## SrFe2TiO6 (P4/mmm, no. 123)
DFT-r2SCAN results
formation energy: -1.98 eV per atom

## Sn2Cd2SSe3 (Pm, no. 6), at 2 gigapascals
SCAN results
density of states within about 0.2 eV of the Fermi level: 0.102 states/eV per atom

## HfSi5N8 (R-3m, no. 166)
GFN1-xTB (tight binding) results
elastic constant C13: 130.2 GPa
elastic constant C33: 430.1 GPa
elastic constant C44: 143.5 GPa
Poisson's ratio (Hill average): 0.220
longitudinal speed of sound in a polycrystal: 8.877 km/s
transverse speed of sound in a polycrystal: 5.316 km/s

## GeHf2N4 (Pm, no. 6)
mBJ results
calculated band gap: 2.37 eV

## zinc-blende InSb (F-43m, no. 216), uniaxial strain ε = -0.8% along [111]
DFT-PBEsol results
volume: 34.6 Å³ per atom
experiment: unstrained InSb (F-43m): volume = 33.85 Å³/atom (diffraction)

## trirutile-type MgTa2O6, at 8 gigapascals
GLLB-SC results
electron effective mass: 2.07 electron masses

## Cs2Zn2Cl3Br3 (P-6m2, no. 187), ε_biax = +2.4% in the (10-10) plane
PBE0@PBE results
calculated band gap: 5.36 eV

## PtCo3SiS2 (R-3m, no. 166)
DFT-PBEsol results
formation energy: -0.15 eV per atom